Calculated properties

| Compound | Space group | Case | Functional | Result | measured |
|---|---|---|---|---|---|
| Cr3GaC2 | P63/mmc | +1% uniaxial deformation along [11-20] | PBEsol | density of states N(E) averaged over approximately EF ± 0.4 eV 0.981 states/eV per atom; DOS spin polarization near EF 6.58 %; largest on-site spin moment 0.690 μ_B; E_strained − E_unstrained 0.809 meV per atom; uniaxial stress (+ tensile, − compressive) 2.550 GPa | - |
| C8H6N2O2S4 | P-1 | pressurized to 3 GPa | HSE06+D3 | V/N 10.8 Å^3/atom | C8H6N2O2S4 (P-1) at ambient pressure: volume = 12.81 Å³/atom (298 K, diffraction) |